Simulation summary

CuMnO2 in P-1, +1% uniaxial strain along [100]
functional: r2SCAN
largest spin moment on one atom: 3.708 μB
energy relative to the unstrained cell: 0.646 meV/atom
uniaxial stress, positive in tension: 2.103 GPa
observed: unstrained CuMnO2 (triclinic, magnetically ordered, P-1): ordered moment = 3.05 μB (powder, for Mn, earlier neutron diffraction)